With hybrid DFT (HSE06), we obtain for BaZn(SeO$_{3}$)$_{2}$ [P2$_{1}$/c, #14] a calculated E$_{g}$^dir of 5.36 eV.
Calculations on the (210) surface of PbPo [Fm-3m] with DFT (r2SCAN) yield a surface formation energy of 0.26 J/m2.
Calculations on Co$_{2}$Al$_{5}$ [P6$_{3}$/mmc, #194] with revTPSS yield a mean atomic volume of 13.4 Å3/atom. Measurements on Co2Al5 (P63/mmc) find a volume of 13.67 Å³/atom (diffraction).
With DFT (r2SCAN), we obtain for Sc$_{4}$S$_{3}$ [Cmcm, #63] a mass per unit volume of 3.55 g/cm³, a decomposition energy (negative if stable) of 102 meV per atom, an atomization energy per atom of 5.29 eV per atom and a Fermi-level density of states of 0.47 per eV per atom.
With hybrid DFT (HSE06), we obtain for Nd3MoO7 [P212121] (remark: 4f moments left out) a magnetic moment of 0.00 μB per atom.
With an independent-particle absorption spectrum with spin-orbit coupling (r2SCAN, with HSE06's shift), we obtain for Ca$_{2}$Pt$_{3}$O$_{8}$ [R-3m, #166] (gap: HSE06, wavelength: 589, thickness: 500) a calculated optical absorption edge minus bandgap (with SOC) of 0.34 eV, a n(589 nm) with SOC of 2.28 and a birefringence at 589 nm with SOC of 0.237.
With r2SCAN+U, we obtain for a (01-12) slab of delafossite copper(I) chromite a VBM depth below vacuum of 5.15 eV.
With DFT (r2SCAN), we obtain for Y4Ge5Si2 [C2221] a mass per unit volume of 5.63 g/cm³, a decomposition energy (negative if stable) of 16 meV per atom, an atomization energy per atom of 4.84 eV per atom and a Fermi-level density of states of 0.25 per eV per atom.
Calculations on the (301) surface of V4Zn5 [I4/mmm] with DFT (r2SCAN) yield a WF of 4.61 eV.
With hybrid DFT (HSE06), we obtain for CaMo2O4 [I-4m2] a calculated band gap of 1.78 eV.
Calculations on SrTa2O6 [Pnma] with hybrid DFT (HSE06) yield a calculated E$_{g}$^dir of 4.82 eV and a mass per unit volume of 7.63 g/cm³. In the lab, SrTa2O6 (Pnma) shows a band gap of 4.4 eV (orthorhombic).
Calculations on a (011) slab of W$_{2}$FeB$_{2}$ [Immm, #71] with DFT (r2SCAN) yield a WF of 4.23 eV.